First-principles data

Lu2Ni21B6 [Fm-3m]
functional: r2SCAN
cell volume per atom: 10 Å³/atom

HfSe2IBr [C2]
functional: HSE06+D3
cell volume per atom: 28 Å³/atom

Nb2Al3 [Fdd2]
functional: r2SCAN
cell volume per atom: 16 Å³/atom

As2Te3O11 [P-1]
functional: r²SCAN+rVV10
cell volume per atom: 14 Å³/atom

Ca5Pt3 [I4/mcm]
functional: r²SCAN+rVV10
cell volume per atom: 24 Å³/atom

PtSnBi [P2/m]
functional: r2SCAN
cell volume per atom: 25 Å³/atom

K2HgGeTe4 [I-42m]
functional: r²SCAN+rVV10
cell volume per atom: 33 Å³/atom

Pb4InTe5 [I4/mmm]
functional: r²SCAN+rVV10
cell volume per atom: 33 Å³/atom

Pt5Cu2 [C2/c]
functional: r2SCAN
cell volume per atom: 14 Å³/atom

Na2ZrTe3 [C2/m]
functional: r2SCAN
cell volume per atom: 30 Å³/atom

BaCrO4 [I41/a]
functional: r2SCAN
cell volume per atom: 16 Å³/atom
measured: BaCrO4 (Pnma): volume = 15.38 Å³/atom (diffraction)

Lu2Co2P2N [C2/m]
functional: r2SCAN
cell volume per atom: 14 Å³/atom

zincblende MgTe
functional: r2SCAN
cell volume per atom: 34 Å³/atom
measured: MgTe (P63mc): volume = 33.00 Å³/atom (diffraction)

Ta2NbOs [Fm-3m]
functional: r2SCAN
cell volume per atom: 17 Å³/atom

LiPd6Pt [Fm-3m]
functional: r2SCAN
cell volume per atom: 15 Å³/atom

Cs3Eu4AgMo8O32 [C2]
functional: r2SCAN
cell volume per atom: 16 Å³/atom